crystal  space group  system  method  remark  result  measured
NaCuAs  P63/mmc  neutral As vacancy, 24-atom cell, from the pure elements  DFT-LDA  doubtful: the cell, or its vacuum, may be too small for this result  E<sub>f</sub> 1.63 eV  -
Cr  Im-3m  -  optB86b-vdW  doubtful  electronic density of states near the Fermi level (within about 0.4 eV) 0.757 states/eV per atom  -
BiSbSe<sub>3</sub>  R3m  two-dimensional crystal, 2-layer slab  GGA-PBE  doubtful  E<sub>vac</sub> − E<sub>VBM</sub> 5.34 eV  -
tetragonal TiSrO<sub>3</sub>  -  (100) facet, d<sub>slab</sub> = 11.1 Å  GGA-PBEsol  -  E<sub>vac</sub> − E<sub>VBM</sub> 6.22 eV  TiSrO3 (cubic perovskite, Pm-3m): ionisation energy 7.5 eV ((001) face, photoelectron spectroscopy)
anti-NiAs-type NbN  -  (10-10) facet, d<sub>slab</sub> = 10.3 Å  optB88-vdW  -  electronic density of states near the Fermi level (within about 0.2 eV) 0.515 states/eV per atom  -
InN  -  (110)-cut slab, thickness ~8 Å, Al replacing the outermost In atoms  GGA-PBEsol  -  work function Φ 5.01 eV  -
In2GaP2Bi  P3m1  Sn substituting for Bi, 1 in 4  vdW-DF-cx  -  electronic density of states near the Fermi level (within about 0.4 eV) 0.098 states/eV per atom  -
SnTi<sub>2</sub>Sr<sub>2</sub>BaO<sub>9</sub>  P3m1  -  GGA-PBE  -  relative permittivity ε<sub>r</sub> (electronic contribution, averaged over directions) 5.464; direction-averaged n(0) 2.337; n<sub>e</sub> − n<sub>o</sub> -0.025  -
ordered SrCaSi<sub>0.5</sub>Ge<sub>0.5</sub>  Pmn2<sub>1</sub>  (100) facet, d<sub>slab</sub> = 9.8 Å  GGA-PBE  -  E<sub>vac</sub> − E<sub>VBM</sub> 2.01 eV  -
TiMoRe2  Fm-3m  (110) surface, 4.4 Å film  GGA-PBE  doubtful  electronic density of states near the Fermi level (within about 0.2 eV) 0.982 states/eV per atom  -
TaTiGe<sub>2</sub>Si<sub>2</sub>  C2  -  DFT-LDA  doubtful: it includes the strain energy of another functional's geometry  E<sub>form</sub> -0.48 eV/atom  -
MoW<sub>2</sub>S<sub>6</sub>  -  Bi<sub>W</sub> (site 1 of 2) in a sheet, with 16.7% bismuth  DFT-LDA  -  work function Φ 5.71 eV  -
ordered Ta<sub>0.5</sub>Nb<sub>1.5</sub>Mo  P-3m1  -  SevenNet-0 (machine-learned potential)  -  E<sub>form</sub> -0.18 eV/atom  -
W<sub>2</sub>TiTa  P2/m  -  PW91  -  electronic density of states near the Fermi level (within about 0.4 eV) 1.043 states/eV per atom  -
Ag<sub>3</sub>Cl<sub>2</sub>Br  Immm  (100) facet, d<sub>slab</sub> = 4.0 Å  GGA-PBE  -  computed bandgap 2.04 eV  -
InAl6P7  Cm  neutral P vacancy (site 5 of 7), 42-atom cell  GGA-PBE  -  maximum local spin moment 0.279 μB  -